Simulation summary

compound & symmetry & case & theory & remark & result & experimental value \\
\hline
TiReS$_2$Se$_2$ & - & two-dimensional structure & LDA+SOC & doubtful & work function 5.83 eV & - \\
TiV$_2$NbO$_8$ & No. 47 & - & SCAN & doubtful: it includes the strain energy of another functional's geometry & formation energy -2.92 eV/atom & - \\
Bi2RuFeO6 & R3 & - & MACE-MPA-0 (machine-learned potential) & not the ground state & shear modulus (Hill average) 39.92 GPa; Young's modulus (Hill average) 106.0 GPa; elastic constant C11 172.9 GPa; elastic constant C12 101.8 GPa; elastic constant C13 69.61 GPa; elastic constant C33 122.8 GPa & - \\
chalcopyrite CuInSe$_2$ & - & - & PBE+D4 & - & volume 24.6 Å³/atom & volume = 24.26 Å³/atom (diffraction) \\
Sc2BiSbSe4Te2 & - & sheet, -1% biaxial strain in its plane & DFT-PBEsol & doubtful & ionization potential 4.50 eV & - \\
LiAu3 & I4/mmm & +2.25% biaxial strain in the (001) plane, other dimensions held & WC & - & calculated band gap 0.00 eV & - \\
SnGe$_2$Si$_3$N$_8$ & No. 6 & +2.4% biaxial strain in the (010) plane & DFT-PBE & - & calculated band gap 1.88 eV & - \\
WMoS$_4$ & No. 187 & +2% biaxial strain in the (0001) plane & GW (G₀W₀@PBE) & - & calculated band gap 1.05 eV & unstrained WMoS4 (alloy, P63/mmc): band gap = 1.4 eV (photoluminescence at ambient conditions) \\